According to PBEsol0, tin(II) oxide (space group Pmn2$_1$) has a calculated smallest valence-to-conduction band gap at the same k-point of 3.334 eV. In the lab, SnO (P4/nmm) shows a smallest direct gap of 2.5 eV. According to SevenNet-l3i5+D3(BJ) (machine-learned potential), F$_2$K$_4$Se$_2$Sr (space group P4/mmm) ([001] axis strained uniaxially by -1.2%) has a strain energy E$_s$ of 0.167 meV per atom and a σ$_{uniaxial}$ (tensile > 0) of -0.109 GPa. At the PBE level, Cr (space group Im-3m) (remark: doubtful) shows an electronic density of states near the Fermi level (within about 0.2 eV) of 0.701 states/eV per atom, an average band velocity magnitude at E$_F$ of 5.163 10⁵ m/s, a G$_H$ of 125.7 GPa, a Young's modulus (Voigt–Reuss–Hill average) of 324.7 GPa, an elastic constant C$_{11}$ of 492.8 GPa and an elastic constant C$_{12}$ of 142.8 GPa. Measurements on Cr (Im-3m) find a shear modulus of 115 GPa (handbook value), a Young's modulus of 279 GPa (293 K), a C11 of 339.8 GPa (bcc, 298 K) and a C12 of 67.8 GPa (single crystal, 293 K). At the LDA level, Mn$_2$S$_3$Zn (space group Immm) ([001] axis strained uniaxially by +1.5%) (remark: not the ground state) shows a net magnetization of 1.40 Bohr magnetons per atom. At the PBE level, rock-salt TiC (space group Fm-3m) shows a cell volume per atom of 10.2 A^3/atom. As measured, it has a volume of 10.13 Å³/atom (diffraction). At the SCAN level, NbO$_6$Sr$_2$Ti (space group P4/mmm) (sheared by +2.25% between the [110] and [001] axes) shows a calculated E$_{gap}$ of 0.00 eV. At the PET-OMAD-S (machine-learned potential) level, TaNbN2 (space group P-6) (-4.5% uniaxial strain along [0001], other dimensions held) shows a strain energy E$_s$ of 46.40 meV per atom and a σ$_{uniaxial}$ (tensile > 0) of -30.80 GPa. At the PBE0@PBE level, a freestanding sheet of BiSbSeTe$_2$ shows a calculated E$_{gap}$ of 1.69 eV. According to HSE06@PBE, Cs2HgBr4 (space group P21) has a calculated smallest valence-to-conduction band gap at the same k-point of 3.546 eV. According to PBEsol, Cu$_2$O$_4$Si (space group I4$_1$/amd) ([001] axis strained uniaxially by +0.75%) has a net magnetization of 0.26 Bohr magnetons per atom. At the LDA level, PtSTe (space group P3m1) (under an applied pressure of 1 GPa) shows a calculated E$_{gap}$ of 0.00 eV. According to vdW-DF2, K$_2$NbO$_6$Sb (space group Pm) (remark: doubtful: it includes the strain energy of another functional's geometry) has a formation enthalpy of -2.27 eV/atom. At the LDA (VWN) level, Ag$_7$In$_3$ (space group P3m1) (under biaxial strain of -2.25% in the (0001) plane) shows an electronic density of states near the Fermi level (within about 0.2 eV) of 0.320 states/eV per atom. According to mBJ, N$_{11}$Si$_6$Y$_3$ (space group P4bm) ([001] axis strained uniaxially by +2%) has an electron effective mass of 0.95 mₑ. According to PBEsol, PdTe2 (space group Pa-3) has a min. optical phonon freq. at Γ (imag. as negative) of 52.85 1/cm. At the r2SCAN level, Hf$_4$N$_7$Zr$_3$ (space group R$\bar{3}$m) shows an electronic density of states near the Fermi level (within about 0.4 eV) of 0.290 states/eV per atom. According to LDA, a freestanding sheet of BiSbSe$_3$ (+2% uniaxial strain along the shortest lattice vector, other dimensions fixed) has a strain energy E$_s$ of 2.595 meV per atom and a σ$_{2D}$ (uniaxial, tensile positive) of 1.409 N/m. According to PBE, CuGaO$_8$W$_2$ (space group P2) (under biaxial strain of -1.5% in the (001) plane) (remark: doubtful) has a hole effective mass (harmonic mean over directions) of 3.173 mₑ. According to r2SCAN+rVV10, CGe$_2$Si (space group P3m1) has an electronic density of states near the Fermi level (within about 0.2 eV) of 0.305 states/eV per atom and an average band velocity magnitude at E$_F$ of 8.203 10⁵ m/s. At the PBE level, MnSiSb2 (space group P3m1) (+1.5% biaxial strain in the (0001) plane) shows an electronic density of states near the Fermi level (within about 0.2 eV) of 0.481 states/eV per atom, an average band velocity magnitude at E$_F$ of 4.206 10⁵ m/s, a spin polarisation of the electronic states near the Fermi level of -35.54 % and a maximum atom-resolved spin moment of 3.358 μ_B. At the revPBE level, NiAs (space group F-43m) (remark: doubtful) shows an average band velocity magnitude at E$_F$ of 6.127 10⁵ m/s. According to SevenNet-l3i5 (machine-learned potential), O$_4$SnZn$_3$ (space group P3m1) (remark: without LO-TO splitting) has a maximum zone-center phonon frequency (no LO-TO splitting) of 540 1/cm. According to PBEsol, a freestanding sheet of F$_2$HfP$_2$Zr has an average nearest-neighbor distance ⟨d$_{NN}$⟩ of 2.306 Å, a thickness between the outermost atoms of 2.877 Å, a unit-cell parameter a of 3.449 Å, a unit cell dimension b of 6.500 Å and a mean bond length between the F site and its 3 nearest neighbours of 2.362 Å. At the PET-OMat-S (machine-learned potential) level, PdNi3GeSi (space group P3m1) shows a formation enthalpy of -0.40 eV/atom. According to PET-MAD-S 1.6+D3(BJ) (machine-learned potential), LiSbWO6 (space group Imma) has a cell volume per atom of 14.7 A^3/atom. According to PBE+U, Co$_2$Cs$_2$O$_3$ (space group Pnma) has a maximum atom-resolved spin moment of 2.500 μ_B. According to LDA, NaBiTi2O6 (space group Cmm2) (at 4 GPa) has an enthalpy difference with respect to the P4mm structure of 0.030 meV per atom. According to r2SCAN, KNb$_2$O$_6$Rb (space group P4/mmm) (+1.6% strain along the [001] axis, no transverse cell relaxation) (remark: doubtful) has a hole effective mass (harmonic mean over directions) of 1.485 mₑ. At the r2SCAN level, O$_9$Pb$_3$Ti$_2$Zr (space group Pmm2) (under biaxial strain of +1% in the (001) plane) (remark: doubtful) shows an electron effective mass of 1.21 mₑ. At the WC level, FeNiPdPt (space group Pmmm) ([010] axis strained uniaxially by -1%) shows an electronic density of states near the Fermi level (within about 0.2 eV) of 0.859 states/eV per atom, an average band velocity magnitude at E$_F$ of 3.201 10⁵ m/s, a spin polarisation of the electronic states near the Fermi level of -53.15 % and a maximum atom-resolved spin moment of 3.138 μ_B. According to LDA, SrSc2TiO6 (space group R3) (remark: doubtful) has an electron effective mass of 4.31 mₑ. At the HSE06@PBE level, K2NbBiO6 (space group R3) shows a calculated E$_{gap}$ of 2.60 eV.